DFT results

Crystal; Space group; System; observed; Functional; Calculated band gap [eV]
ScAlO3; No. 155; -; -; revPBE; 4.32
WVS3Se; No. 156; -; -; HSE; 0.00
O3-NaCoO2; No. 166; under uniaxial strain of +1.6% in the [1-100] direction; -; DFT-LDA; 0.70
Ge3ZrO8; No. 121; -; -; HSE06@PBE; 3.54
ScGa2AlO6; R3; -; -; GW (G0W0@PBE); 5.92
α-quartz GeO2; P3121; -; band gap = 6.6 eV (hexagonal, quartz type); PW91; 3.11
Nb2W2As3P5; No. 8; uniaxial [010] strain of +2%, laterally clamped; -; r²SCAN; 0.00
ordered Ge0.375Si0.625; No. 35; P = 6 GPa; -; GFN1-xTB (tight binding); 0.15
GaB7N8; Imm2; -; -; DFT-LDA; 1.13
Li2WO4; No. 227; ε_biax = +1.2% in the (001) plane; unstrained Li2WO4 (R-3): optical gap = 4.1 eV (direct-transition Tauc fit, Kubelka-Munk Tauc plot); HSE06@PBE; 6.51
Ba2RuNbO6; No. 123; under biaxial strain of +3% in the (110) plane, other dimensions fixed; -; vdW-DF2; 0.00
monoclinic ZrO2; -; -; band gap = 5.5 eV; GW (G0W0@PBE); 5.10
Y3ScO6; No. 146; -; -; GGA-PBEsol; 4.53
PbGeTi2O6; No. 107; ε_biax = -3% in the (001) plane; -; PBE+rVV10L; 1.73
Na4CdTl3; No. 115; -; -; GGA-PBE; 0.00
ordered Sn0.5Si0.5O2; No. 216; -; -; HSE; 4.84